Calculated properties

With LDA, we obtain for TiCoNiSi6 (P3m1) (+4.5% shear strain between [0001] and [11-20]) a DOS near EF (about ±0.2 eV) of 0.258 states/eV per atom.
With PBE, we obtain for a freestanding sheet of FeAlO2Cl2 (remark: not the ground state) a DOS near EF (about ±0.2 eV) of 0.143 states/eV per atom, a spin polarization near the Fermi level of -8.25 % and a largest local spin magnetic moment μ_spin of 4.092 μ_B.
With PBEsol, we obtain for HfWO4 (P4/mmm, #123) a DOS near EF (about ±0.2 eV) of 0.689 states/eV per atom.
Calculations on NbW2Mo2 (Cm, #8) (+2.4% biaxial strain in the (001) plane) with r2SCAN yield a DOS near EF (about ±0.2 eV) of 0.441 states/eV per atom, an E_strained − E_unstrained of 22.56 meV atom⁻¹ and an average in-plane normal stress (+ tensile, − compressive) of 9.444 GPa.
With PBE, we obtain for In2PbP2 (Cmcm, #63) (+1.6% uniaxial strain along [100]) (remark: doubtful: the k-mesh, or the interpolation on it, may be too coarse) a DOS near EF (about ±0.2 eV) of 0.313 states/eV per atom.
Calculations on OsNi2Si (Fm-3m, #225) (on the lattice of MnNi2Si) with r2SCAN yield a DOS near EF (about ±0.2 eV) of 0.850 states/eV per atom, an average vF of 2.331 10⁵ m/s and a largest local spin magnetic moment μ_spin of 0.000 μ_B.
Calculations on ZrTi2N2O (I4mm, #107) (+1.5% biaxial strain in the (100) plane) with r2SCAN yield a DOS near EF (about ±0.2 eV) of 0.477 states/eV per atom, an E_strained − E_unstrained of 5.829 meV atom⁻¹ and an average in-plane normal stress (+ tensile, − compressive) of 5.753 GPa.
With PW91, we obtain for Heusler FeCo2Si (-1% biaxial strain in the (001) plane) a DOS near EF (about ±0.2 eV) of 0.990 states/eV per atom, an average vF of 2.430 10⁵ m/s, a spin polarization near the Fermi level of -60.69 % and a largest local spin magnetic moment μ_spin of 2.637 μ_B. When unstrained FeCo2Si (L2_1 full Heusler, Fm-3m) is measured, the ordered moment is 2.6 μB (for Fe, 300 K, XMCD at L2).
With SCAN, we obtain for Sc2AgGeN4 (P-6m2) (remark: doubtful) a DOS near EF (about ±0.2 eV) of 0.176 states/eV per atom.
Calculations on Co3PdSi4 (R3, #146) (-2% biaxial strain in the (10-10) plane) with r2SCAN yield a DOS near EF (about ±0.2 eV) of 0.396 states/eV per atom.
Calculations on HfTiN (Cmmm, #65) (-3% biaxial strain in the (100) plane) with optB88-vdW yield a DOS near EF (about ±0.2 eV) of 0.446 states/eV per atom, an E_strained − E_unstrained of 38.83 meV atom⁻¹ and an average in-plane normal stress (+ tensile, − compressive) of -15.99 GPa.
With PBE, we obtain for LaFePtSi2 (I-4m2, #119) a DOS near EF (about ±0.2 eV) of 0.558 states/eV per atom.